According to r2SCAN, B-Ta2O5 (space group C2/c) has a volume per atom of 12.0 Å³/atom. As measured, Ta2O5 (Pmmm) has a volume of 12.73 Å³/atom (diffraction).
According to PBEsol, Ni2AuAg (space group C2/m) (spins alternating (100) planes) has a volume per atom of 13.8 Å³/atom.
According to PBE+U, Eu₃Ga₂As₄ (europium gallium arsenide) (space group C2/c) has a volume per atom of 27.0 Å³/atom.
According to PBE+D4, ordered In₀.₅Ga₀.₅Se₀.₅Te₀.₅ (space group R3m) (+0.5% biaxial strain in the (0001) plane) has a volume per atom of 29.6 Å³/atom.
According to PBE, InCuO (space group Cmme) has a volume per atom of 18.5 Å³/atom.
At the MACE-MPA-0 (machine-learned potential) level, SrCaHfIrO₆ (space group I4̄) (+2.25% uniaxial strain along [100]) shows a volume per atom of 13.0 Å³/atom.
At the PBE level, ordered Zn₀.₅Hg₀.₅La₂Se₄ (space group I4̄) (-2% biaxial strain in the (001) plane) shows a volume per atom of 31.8 Å³/atom.
According to PBEsol, ordered Zr₂In₀.₅Al₀.₅N (space group P6̄m2) (+2% biaxial strain in the (0001) plane) has a volume per atom of 17.0 Å³/atom.
At the PBEsol level, CuGaSeTe (space group P3m1) shows a volume per atom of 24.1 Å³/atom.
According to MACE-MPA-0 (machine-learned potential), Mg₃STe₂ (space group I4̄m2) has a volume per atom of 30.5 Å³/atom.
According to PBE, Ti₄CrN₅ (titanium chromium nitride) (space group R3̄m) (at 3 GPa) has a volume per atom of 9.3 Å³/atom.
According to PBEsol, Y₂SiWO₈ (space group I4̄) has a volume per atom of 11.5 Å³/atom.
At the PBEsol level, LiAgFeTe₂ (lithium silver iron telluride) (space group C2/m) (at 3 GPa) (remark: not the ground state) shows a volume per atom of 23.4 Å³/atom.
According to PBE, Ir₂ZnSi₂ (iridium zinc silicide) (space group P3̄m1) has a volume per atom of 15.2 Å³/atom.
According to EAM (force field), CoFe (space group Cmmm) has a volume per atom of 11.4 Å³/atom. Measurements on CoFe (Pm-3m) find a volume of 11.66 Å³/atom (diffraction).
According to PBEsol, W₂CuAl₅ intermetallic (space group P4/mmm) (+1.6% uniaxial strain along [100]) has a volume per atom of 14.6 Å³/atom.